Formula  Space group  Case  Theory  Calculated energy band gap [eV]  expt.
Ruddlesden-Popper Ba2O4Zr  -  -  PBEsol  3.03  -
InAl2Sb3  I-4m2  on the lattice of GaAl2Sb3  PBE0  2.24  -
S4Se4Sn2WZr  C2/m  +1.5% biaxial strain in the (100) plane, other dimensions held  r2SCAN  0.00  -
YScInN3  P3m1  -  HSE06  2.17  -
BaMg2Pb2  P4/nmm  +0.75% biaxial strain in the (001) plane  PBEsol  0.00  -
Cu3In2O6Y  C2/m  -  HSE06  2.45  -
ditantalum pentoxide  Cmmm  -0.8% uniaxial strain along [100]  GLLB-SC  4.50  unstrained Ta2O5 (phase not stated): band gap = 3.9 eV
wurtzite carborundum  -  -1.5% uniaxial strain along [11-20], other dimensions held  PBEsol  1.96  unstrained SiC (2H, P63mc): band gap = 3.33 eV (indirect)
Cd3MnTe4  Pmm2  +4.5% biaxial strain in the (001) plane  B3LYP  1.83  -
HfO8Si2Ti  I-4m2  -  HSE06  4.24  -
AlHPbSi  P3m1  on the lattice of BaAlSiH  HSEsol  0.00  -
SSe3TeZn5  Imm2  -1.6% biaxial strain in the (001) plane  RPBE  0.87  -
rock-salt lead monotelluride  -  -  LDA (VWN)  0.74  band gap = 0.31 eV (cubic, 298 K)
ruthenium tetraoxide  C2/c  -0.75% biaxial strain in the (100) plane  HSEsol  3.46  -
AlIr3  P-3m1  on the lattice of Co3Al  PBE  0.00  -
BaO6PbTi2  Pmm2  -  PBE0  4.30  -
InScO3  R32  -  HSEsol  4.17  -
ordered Hf0.5Zr0.5O2  R-3m  at 6 GPa  r2SCAN  4.04  -
Ge4Ni2PdPt  Pm  +3% shear strain between [100] and [010]  vdW-DF-cx  0.00  -
ordered W0.5Mo0.5Se2  P-6m2  -2.25% uniaxial strain along [0001]  optB88-vdW  0.84  W0.5Mo0.5Se2 (monolayer, P63/mmc): optical gap = 1.63 eV (monolayer, 12 K, photoluminescence)
BBr4Na  Cmcm  -  HSE06@PBE  5.49  -
ordered W0.5Mo0.5Te2  -  2D form  HSE06@PBE  1.68  -
LiAlH4  I41/a  +2% uniaxial strain along [001], other dimensions held  HSE06@PBE  4.89  -
CaO2SeTi  P3m1  -  PBE  0.66  -